Compound, Space group, System, Method, Remark, Result, expt.
Ag5 Pd4, Immm, +1.5% biaxial strain in the (100) plane, r2SCAN meta-GGA, -, DOS near E_F (about ±0.2 eV) 0.397 states/eV per atom; elastic strain energy 4.896 meV atom⁻¹; mean in-plane stress σ_∥ (positive = tensile) 3.059 GPa, -
Ge1 Mn3, Pm-3m, -, PBEsol+SOC, -, magnetic moment per atom 1.25 μ_B/atom, "Ge1 Mn3 (D0_22, I4/mmm): saturation moment per atom = 0.23 μB (298 K, composition Mn3.4Ge)"
Ge4 Ti1 Y1 Zr4, P4/m, -, r2SCAN meta-GGA, -, mean atomic volume 19.7 Å^3/atom, -
platinum, -, -, BLYP, -, DOS near E_F (about ±0.2 eV) 2.054 states/eV per atom; average band velocity magnitude at E_F 3.728 10⁵ m/s, -
Sc3CoRh2Pt6, C2/m, -3.6% biaxial strain in the (001) plane, r2SCAN meta-GGA, -, largest Rh–ligand distance in the first coordination shell 2.857 Å; strain component in the direction normal to (001) 2.356 %, -
Ni1 Pt2 Si3 Ti3, P3m1, -, r2SCAN meta-GGA, -, effective mass of electrons 1.91 m_e, -
Ba1 P2 Zn2, P-3m1, -, DFT (PBEsol), -, bulk modulus B_0 67 GPa, -
monoclinic gallium sesquisulfide, Cc, +2.25% shear strain between [001] and [010], GLLB-SC, -, calculated smallest direct gap 3.409 eV, unstrained Ga2S3 (Cc): band gap = 3.2 eV
S3 Sc4, Cmmm, -, r2SCAN meta-GGA, -, E_f -1.82 eV/atom, -
Gd3 O1 Ti1, P-4m2, on the lattice of Gd3ZrO, DFT (PBEsol), doubtful, elastic constant C33 110.8 GPa; elastic constant C44 47.47 GPa; largest single-site spin moment (m_max) 6.944 μB; VRH Poisson's ratio 0.255; isotropic aggregate V_P 3.833 km s⁻¹; v_t (polycrystal) 2.198 km s⁻¹, -
Cu6 O8 Sn1, Fm-3m, at 6 GPa, revTPSS, -, DOS near E_F (about ±0.4 eV) 0.419 states/eV per atom, -
TiNiPt2AlGa, Pmm2, Pmm2 order with 50% unlike pairs, optPBE-vdW, -, DOS near E_F (about ±0.4 eV) 0.668 states/eV per atom, -
C26H10F4S4, P21/c, at 0.5 GPa, DFT-LDA, doubtful, directionally averaged hole effective mass (harmonic mean) 4.591 m_e, -
Y4AsC2Se, P2/m, -, DFT (PBEsol), -, bulk modulus B_0 104 GPa, -
15R-ZnS, R3m, +1.5% uniaxial strain along [0001], Stillinger-Weber (force field), -, elastic strain energy 0.879 meV atom⁻¹; uniaxial stress σ (positive in tension) 0.941 GPa, -
Ge1 Mo1 Pt1, Pnma, -, PET-OMat-S (machine-learned potential), -, bulk modulus B_0 199 GPa, -
C5 N4, R3c, +1% biaxial strain in the (11-20) plane, HSE06+D3, -, calculated smallest direct gap 7.700 eV; median photon energy of the optical transitions 10.38 eV; elastic strain energy -0.138 meV atom⁻¹; mean in-plane stress σ_∥ (positive = tensile) 0.234 GPa, -
Hg2 Mg3 Se1 Te4, R3m, +2% biaxial strain in the (0001) plane, DFT (PBEsol), -, calculated E_gap 0.33 eV, -
Ag1 Ca2 In4 Pd3, P-4m2, -, MACE-MPA-0 (machine-learned potential), -, lowest q = 0 optical phonon frequency ν_opt (minus sign if imaginary) 32.70 1/cm, -
Lu2S3, R-3m, +2% biaxial strain in the (0001) plane, HSE06+D3, -, calculated E_gap 3.16 eV, "unstrained Lu2S3 (R-3c): band gap = 3.44 eV (295 K, optical absorption edge)"
ordered In0.5Al0.5S, I-42d, -, mBJ+SOC, -, directionally averaged hole effective mass (harmonic mean) 0.690 m_e, -
C1 In2 S1, I-42d, +4.5% uniaxial strain along [110], DFT (PBEsol), -, directionally averaged hole effective mass (harmonic mean) 0.147 m_e; median photon energy of the optical transitions 4.211 eV; elastic strain energy 11.60 meV atom⁻¹; uniaxial stress σ (positive in tension) 4.006 GPa, -
B2 Co1 O6 Pb1, R-3, -, DFT (PBEsol), "doubtful: the run may have ended in a false, metastable or unconverged electronic or spin state", mean atomic volume 10.2 Å^3/atom, -
Cu2 Fe1 Ni1 Zr8, P422, +3.6% shear strain between [001] and [110], DFT (PBEsol), -, DOS near E_F (about ±0.4 eV) 1.209 states/eV per atom; elastic strain energy 1.950 meV atom⁻¹; τ 0.979 GPa, -
Li1 O6 Ru1 Y2, C2/m, -, DFT (PBEsol), -, largest single-site spin moment (m_max) 1.929 μB, -
F7 Fe1 K2 Mn1, Imma, -, PBE+U, -, largest single-site spin moment (m_max) 4.660 μB, -
Ir1 Se12 Y6, R-3, -, N12, -, DOS near E_F (about ±0.4 eV) 0.820 states/eV per atom, -
Hg4 Mg3 Se2 Te5, R3m, at 4 GPa, r2SCAN meta-GGA, -, calculated smallest direct gap 0.322 eV, -
F6 Mo1 Na2, P-31m, +0.75% biaxial strain in the (10-10) plane, DFT (PBEsol), -, calculated E_gap 0.00 eV, -
Ca3 N6 W2, I4/mmm, -, DFT (PBEsol), -, DOS near E_F (about ±0.4 eV) 0.097 states/eV per atom, -
MgPbSnTe3, P3m1, +1.5% uniaxial strain along [0001], DFT (PBEsol), -, elastic strain energy 0.749 meV atom⁻¹; uniaxial stress σ (positive in tension) 0.622 GPa, -
UCuP2, I4/mmm, -, DFT-LDA, -, E_f -0.64 eV/atom, -